Calculated properties

PBEsol predicts that ScInAl2N4 in P-4m2 (+1.2% biaxial strain in the (100) plane) has a volume of 12.7 Å³ per atom. PBEsol gives the lithium cadmium phosphide LiCdP in R-3m, no. 166 a volume of 18.6 Å³ per atom. HSE03+SOC predicts that Au2Ba2Ge4SbSn in Amm2, no. 38 has a volume of 24.9 Å³ per atom. PET-OMat-S (machine-learned potential) gives the indium bismuth selenide InBiSe2 in R3m, no. 160 a volume of 30.3 Å³ per atom. PBEsol gives beta-NOTa a volume of 10.6 Å³ per atom. In experiments on NOTa (P21/c), the volume is 10.76 Å³/atom (diffraction). r2SCAN gives B2C2Nb3Ta in Cm, no. 8 a volume of 10.9 Å³ per atom. PET-OMAD-S (machine-learned potential) gives In3AlN4 in R3m a volume of 14.2 Å³ per atom. PET-OMAD-S+D3(BJ) (machine-learned potential) predicts that STeW in Pm, no. 6 has a volume of 20.2 Å³ per atom. PBEsol gives the titanium zirconium nitride TiZr2N in Immm, no. 71 a volume of 16.5 Å³ per atom. MEAM (force field) gives Pt (+3% strain applied along the [111] axis) a volume of 15.2 Å³ per atom. In the lab, unstrained Pt (Fm-3m) shows a volume of 15.09 Å³/atom (diffraction). PET-MAD-S 1.6 (machine-learned potential) gives Ge2Pb2Sn in Imm2, no. 44 a volume of 32.6 Å³ per atom. LDA gives AlAs4BGa2 in P-42m, no. 111 a volume of 19.8 Å³ per atom. r2SCAN gives Br3ClCs2I2Pb in Fmm2, no. 42 a volume of 40.2 Å³ per atom. PBEsol predicts that InAlO3 in R3m (at 6 GPa) has a volume of 10.6 Å³ per atom. GAM predicts that PdNi2Ge4 in R-3m has a volume of 15.9 Å³ per atom. optB88-vdW predicts that SnMoS4 in Pm has a volume of 21.6 Å³ per atom.